Formula, Space group, Case, experiment, Theory, Remark, Result
Ca6Se3O2, C2/m, -1% biaxial strain in the (001) plane, -, PET-MAD-S 1.6 (machine-learned potential), -, minimum optical phonon frequency ω_min at the Γ point (imaginary modes negative) 52.26 1/cm
ordered Mg₀.₅Hg₀.₂₅Zn₀.₂₅S, #156, -, -, DFT (PBEsol), -, average electron effective mass 0.17 m_0
ordered Mg₀.₅Cd₀.₅O, #160, -, -, PET-OMat-S (machine-learned potential), -, B_0 98 GPa
SrCaMgPAs, #36, -, -, DFT (PBEsol), -, formation energy -1.10 eV atom⁻¹
Ti₇MnGe₄, #12, under biaxial strain of +0.8% in the (001) plane, -, DFT (PBEsol), -, longest center-to-vertex distance in the Mn coordination polyhedron 2.560 Å; out-of-plane strain ε_⊥ for the (001) orientation -0.373 %
HgSb₂, #98, -, -, optB88-vdW, -, electronic DOS in a window of about ±0.2 eV centered on the Fermi energy 0.302 states/eV per atom
IrZn2Ge, P63/mmc, -, -, DFT (PBEsol), -, B_0 154 GPa
ordered PbS₀.₅Se₀.₅, #141, pressure: 2 GPa, -, PET-MAD-S 1.6 (machine-learned potential), without LO-TO splitting, top zone-centre optical mode 184 1/cm
Ba2Sr2Ti2Se5S3, P1, -, -, r2SCAN meta-GGA, -, max. Γ phonon freq. (computed cell) 458.5 1/cm; formation energy referenced to the P21/m phases of BaSrTiS₄ and BaSrTiSe₄ -0.242 meV per atom
palladium, #166, -, -, optB88-vdW, -, electronic DOS in a window of about ±0.2 eV centered on the Fermi energy 2.375 states/eV per atom; Fermi velocity averaged over the Fermi surface 2.187 10⁵ m/s; E − E_fcc 18.95 meV per atom
AsCl₂Br, #1, pressure: 6 GPa, -, rVV10, without LO-TO splitting, top zone-centre optical mode 319 1/cm
PdAuIn4, P4/mmm, -, -, PET-OMat-S (machine-learned potential), -, formation energy -0.34 eV atom⁻¹
TiNiPd2, P4/mmm, -, -, r2SCAN+rVV10, -, formation energy -0.56 eV atom⁻¹
Ca₂RhCuGa, #44, pressure: 2 GPa, -, r2SCAN+SOC, -, cell volume per atom 19.9 A^3/atom
AsSeCl, #156, pressure: 1 GPa, -, PET-MAD-S 1.6+D3(BJ) (machine-learned potential), without LO-TO splitting, top zone-centre optical mode 283 1/cm
Ga₄BAs₅, #160, -, -, r2SCAN meta-GGA, doubtful: the gap is so narrow that the bands may be inverted, direction-averaged hole mass m_h (harmonic mean) 0.110 m_0
Ru₄Al₃Sn, #229, -, -, DFT (PBEsol), -, longitudinal acoustic velocity (polycrystalline average) 6.410 km/s; shear sound speed (polycrystalline) 3.539 km/s; Debye temperature from elastic constants 487.4 K
AcCuTeO6, P312, -, -, AM05, doubtful: the gap is so narrow that the bands may be inverted, direction-averaged hole mass m_h (harmonic mean) 4.509 m_0
BaPtGaSn₂, #107, -, -, HSE06 hybrid DFT, -, electronic DOS in a window of about ±0.2 eV centered on the Fermi energy 0.292 states/eV per atom
aluminum oxide, #36, under biaxial strain of +1% in the (001) plane, unstrained Al2O3 (R-3c): band gap 9.0 eV, rMGGAC, -, theoretical min. direct gap 5.267 eV
LuNi₄Al, #216, -, -, HSE06 hybrid DFT, -, B_0 155 GPa
Cs4TeSe, P4/mmm, -, -, DFT (PBEsol), without LO-TO splitting, top zone-centre optical mode 93 1/cm
PtPdSi4, P4/mmm, at 15 GPa, -, r2SCAN meta-GGA, -, volumetric strain -8.001 %
WPt5, P-62m, "+3% uniaxial strain along [1-100], other dimensions held", -, r2SCAN meta-GGA, -, minimum optical phonon frequency ω_min at the Γ point (imaginary modes negative) 60.55 1/cm